Compound  Symmetry  Case  expt.  Method  Remark  Calculated band gap [eV]
SnCd₂Cs₂Te₄  C2/m  under uniaxial strain of -2% in the [100] direction  -  TASK  -  1.58
weberite-type TaLa₃O₇  -  under uniaxial strain of +1% in the [100] direction  unstrained TaLa3O7 (orthorhombic weberite, Cmcm): band gap 4.6 eV  GW (G₀W₀@r2SCAN)  -  5.39
VTiC₂  R3m  -  -  HSE06  -  0.00
SnGeO₄  Cmmm  (001) in-plane biaxial strain of -1.5%  -  B1WC  -  2.80
ZnCdHg₂O₄  I4̄2m  -  -  r²SCAN  -  0.00
AlGa₂InSb₄  P4̄2m  -  -  GW (G₀W₀@r2SCAN)  -  0.85
Rh₂PtSc  P4/mmm  at 10 GPa  -  HSE06  -  0.00
cubic YOF  F-43m  -  YOF (R-3m): band gap 7.2 eV (powder)  HSE06  -  7.47
BaSb₂Al₂O₇  R32  under uniaxial strain of -2.4% in the [112̄0] direction  -  HSE06  -  4.41
CuAgNa₂Te₂  P6̄m2  -  -  LDA  doubtful: the gap is so narrow that the bands may be crossed or inverted  0.08
lithium hexafluorogermanate  P3̄1m  keeping the Li₂SnF₆ lattice  -  optB86b-vdW  -  5.49
Cd₃ZnSTe₃  R3m  -  -  HSE06  -  1.14
HfTi2Li3  P4/mmm  -  -  r2SCAN+SOC  -  0.00
corundum-type indium oxide  -  -  band gap 3.0 eV (corundum type, approximate)  DD-RSH-CAM+SOC  -  3.80
calcium gallate  P2₁/m  -  -  HSE06  -  5.24
Li₂KRbSe₂  P4mm  -  -  DD-r2SCANH  -  4.35